Calculated properties

In the lab, Sr3Al2Sn2 (Immm) shows a = 4.465, b = 4.944, c = 19.795 Å (diffraction, on the paper's own axes). With PBEsol, we obtain for orthorhombic Sr3Al2Sn2 (space group Immm) (+3% biaxial strain in the (001) plane) an a-axis length of 4.595 Å, a cell length b of 5.034 Å, a unit-cell edge length c of 19.54 Å, a density ρ of 4.073 g cm⁻³, a mean NN distance of 2.996 Å and a shortest Sn–X distance (X in the first shell) of 2.747 Å. With r2SCAN, we obtain for trigonal AuCuSn2 (space group P3m1) (-1.2% biaxial strain in the (0001) plane) a density of states N(E) averaged over approximately EF ± 0.4 eV of 0.313 states/eV per atom, an elastic strain energy of 3.559 meV atom⁻¹ and a ⟨σ∥⟩ (tension positive) of -2.099 GPa. Calculations on BaMoP2O8 (space group C2/m) (+1.6% biaxial strain in the (001) plane) with PBEsol yield a longest O–neighbour distance in the first coordination sphere of 1.567 Å and an ε⊥ (normal to the (001) plane) of -1.311 %. With PBEsol, we obtain for tetragonal Sr2HfTiO6 (space group P4/mmm) (at 2.5 GPa) (remark: doubtful) a harmonic average of the effective mass of holes over crystal directions of 1.219 m_e.